DFT results

## monoclinic Y6RuSe5 (C2/m), (131) face
DFT (r2SCAN) results
surface energy: 0.7 J/m²

## ScPtBi (F-43m)
r2SCAN+rVV10 results
formation energy: -1.0 eV per atom

## rhombohedral BaSr2Au2 (R-3), (0001) face
DFT (r2SCAN) results
surface energy: 0.5 J/m²

## MgHgSe2 (I-42d)
evGW0 results
calculated band gap: 2.1 eV

## defect chalcopyrite ZnGa2S4
r2SCAN+rVV10 for the defects, against the other code's G0W0 band edges results
p-type doping limit above G0W0's valence-band top: 1.72 eV
n-type doping limit below G0W0's conduction-band bottom: 0.64 eV

## rhombohedral Hf2Nb2C3 (R-3m)
DFT (r2SCAN) results
phonon-limited resistivity at 300 K along the best direction: 18.96 μΩ cm
ratio of the highest to the lowest resistivity by direction: 1.18
phonon-limited resistivity at 77 K by Ziman's formula in r2SCAN: 1.79 μΩ cm
rise of the phonon-limited resistivity with temperature at 300 K in r2SCAN: 0.465 % per K
Drude lifetime of the electrons at 300 K in r2SCAN: 15.7 fs
plasma energy in r2SCAN: 3.94 eV

## monoclinic KBaGdMo3O12 (Cc)
HSE06, on the structure from r2SCAN+U results
electronic permittivity: 3.39

## cubic KClO4 (F-43m)
HSE06, of the electrons alone, at long wavelengths results
birefringence: 0.000
refractive index: 1.395
experiment: KClO4 (Pnma): refractive index = 1.4717

## Ga4SnSb2Se (I-42m), temperature: 600, carriers: electrons, doping: 19
strained cells' stresses (r2SCAN+rVV10) results
longitudinal modulus, as AMSET was given it: 95 GPa

## tetragonal CuHg2AlTe4 (I-4), temperature: 300
Boltzmann equation in r2SCAN+rVV10 results
mean lattice thermal conductivity at 300 K by the Boltzmann equation in r2SCAN: 1.16 W/(m K)
lattice thermal conductivity in its worst direction at 300 K by the Boltzmann equation in r2SCAN: 1.15 W/(m K)
ratio of the best direction's lattice thermal conductivity to the worst's at 300 K by the Boltzmann equation in r2SCAN: 1.03
mean width of the phonons, as a share of their frequency, at 300 K by the Boltzmann equation in r2SCAN: 4.16 %
share of the lattice thermal conductivity that is tunnelling between modes at 300 K by the Boltzmann equation in r2SCAN: 5.92 %

## Mn5As4 (Cmc21), (130) surface
DFT (r2SCAN) results
work function: 4.6 eV

## Sr3P4 (Fdd2)
hybrid DFT (HSE06) results
lattice thermal conductivity along a at 300 K by the Boltzmann equation in HSE06: 2.12 W/(m K)
lattice thermal conductivity along b at 300 K by the Boltzmann equation in HSE06: 1.87 W/(m K)
lattice thermal conductivity along c at 300 K by the Boltzmann equation in HSE06: 2.34 W/(m K)
free path beyond which half of the heat is carried at 300 K by the Boltzmann equation in HSE06: 35.1 nm
mean lattice thermal conductivity with one isotope of each element at 300 K by the Boltzmann equation in HSE06: 2.11 W/(m K)
share of the heat-carrying phonons' scattering that is by four-phonon collisions at 300 K by the Boltzmann equation in HSE06: 6.3 %

## orthorhombic ZrGe (Pnma)
DFT (r2SCAN) results
shear modulus: 75 GPa
Young's modulus: 190 GPa

## AlB2-type MgB2 (P6/mmm)
r2SCAN, for the best-conducting or the mean polarisation results
remark: above a zero of ε1 at 2.34 eV that is too damped to count
energy of the lowest plasmon for the best-conducting or the mean polarisation: 20.09 eV

## monoclinic Y2Zr3Si4 (P21/c)
DFT (r2SCAN) results
shear modulus: 76 GPa
Young's modulus: 186 GPa

## HgCd2S3 (Cmc21)
r2SCAN+rVV10 results
density: 5.72 g/cm³
energy above competing phases: 17 meV/atom
cohesive energy: 2.69 eV/atom

## trigonal Hf2O (P-31m)
DFT (r2SCAN) results
phonon-limited resistivity at 300 K along the best direction: 21.69 μΩ cm

## orthorhombic TiFe6Al6 (Immm)
DFT (r2SCAN) results
largest atomic moment: 2.16 μB
magnetisation: 0.80 T
size of the spin polarisation at Fermi level: 16 %
lead of parallel spins over the best other order: 28 meV per magnetic atom

## PbSb2O6-type CaSb2O6, temperature: 300, mass of: Sb, mass: 209.0
Boltzmann equation in r2SCAN, with Sb's mass set to 209 results
share of the lattice thermal conductivity that is tunnelling between modes at 300 K by the Boltzmann equation in r2SCAN, with one element's mass changed: 1.37 %
share of the heat-carrying phonons' scattering that is by four-phonon collisions at 300 K by the Boltzmann equation in r2SCAN, with one element's mass changed: 3.3 %
free path beyond which half of the heat is carried at 300 K by the Boltzmann equation in r2SCAN, with one element's mass changed: 48.1 nm
lattice thermal conductivity along a at 300 K by the Boltzmann equation in r2SCAN, with one element's mass changed: 14.41 W/(m K)
lattice thermal conductivity along b at 300 K by the Boltzmann equation in r2SCAN, with one element's mass changed: 14.41 W/(m K)
lattice thermal conductivity along c at 300 K by the Boltzmann equation in r2SCAN, with one element's mass changed: 5.77 W/(m K)

## cubic Mg2RuSn (F-43m)
G0W0@r2SCAN results
lifetime of electrons at 2 eV by G0W0: 7.9 fs
inelastic mean free path of electrons at 2 eV by G0W0: 4.1 nm
inelastic mean free path of electrons at 5 eV by G0W0: 2.0 nm
lifetime of holes at 2 eV by G0W0: 2.2 fs
inelastic mean free path of holes at 2 eV by G0W0: 0.7 nm

## monoclinic Sr2Cu(OH)6 (P21/c)
r2SCAN+U, with HSE06's ε∞ results
static dielectric constant: 11

## orthorhombic Ti2VO4 (Fdd2)
r2SCAN+U results
density: 4.71 g/cm³
energy above competing phases: 49 meV/atom

## tetragonal CsLiZnS2 (I-4m2)
strained cells' stresses (r2SCAN) results
longitudinal modulus, as AMSET was given it: 64 GPa

## rhombohedral Sb2Te2S (R-3m), temperature: 300, mass of: S, mass: 79.0
Boltzmann equation in r2SCAN+rVV10, with S's mass set to 79 results
share of the lattice thermal conductivity that is tunnelling between modes at 300 K by the Boltzmann equation in r2SCAN, with one element's mass changed: 15.00 %
share of the heat-carrying phonons' scattering that is by four-phonon collisions at 300 K by the Boltzmann equation in r2SCAN, with one element's mass changed: 12.0 %
free path beyond which half of the heat is carried at 300 K by the Boltzmann equation in r2SCAN, with one element's mass changed: 23.5 nm
lattice thermal conductivity along a at 300 K by the Boltzmann equation in r2SCAN, with one element's mass changed: 1.85 W/(m K)
lattice thermal conductivity along b at 300 K by the Boltzmann equation in r2SCAN, with one element's mass changed: 1.85 W/(m K)
lattice thermal conductivity along c at 300 K by the Boltzmann equation in r2SCAN, with one element's mass changed: 0.47 W/(m K)

## NaIrP (P4/nmm)
DFT (r2SCAN) results
density: 7.69 g/cm³
energy above competing phases: 16 meV/atom
states at Fermi level: 0.55 per eV per atom

## monoclinic Mn5O8 (C2/m)
r2SCAN+U results
magnetisation: 0.00 T
lead of parallel spins over the best other order: -1 meV per magnetic atom

## tetragonal Cu2InAlS4 (I-4)
DFT (r2SCAN) results
lattice thermal conductivity in its best direction at 300 K by the Boltzmann equation in r2SCAN: 6.52 W/(m K)

## La3Bi2Te (Immm)
r2SCAN, from the optical spectrum results
plasma energy of the free electrons: 3.25 eV

## schafarzikite-type MnSb2O4
DFT (r2SCAN) results
largest atomic moment: 4.15 μB
magnetisation: 0.00 T
lead of parallel spins over the best other order: -39 meV per magnetic atom
experiment: ordered moment = 4.32 μB (for Mn, at 5 K, by neutron diffraction, on a powder)

## tetragonal SrCu2O2 (I41/amd)
DFT (r2SCAN) results
lattice thermal conductivity along a at 300 K by the Boltzmann equation in r2SCAN: 2.45 W/(m K)
lattice thermal conductivity along b at 300 K by the Boltzmann equation in r2SCAN: 2.45 W/(m K)
lattice thermal conductivity along c at 300 K by the Boltzmann equation in r2SCAN: 2.66 W/(m K)
free path beyond which half of the heat is carried at 300 K by the Boltzmann equation in r2SCAN: 9.2 nm
mean lattice thermal conductivity with one isotope of each element at 300 K by the Boltzmann equation in r2SCAN: 2.53 W/(m K)
share of the heat-carrying phonons' scattering that is by four-phonon collisions at 300 K by the Boltzmann equation in r2SCAN: 20.5 %

## Sc4Ge3 (I-43d)
hybrid DFT (HSE06) results
magnetic moment: 0.0 μB per atom

## orthorhombic GdFeB4 (Pbam)
DFT (r2SCAN) results
formation energy: -0.5 eV per atom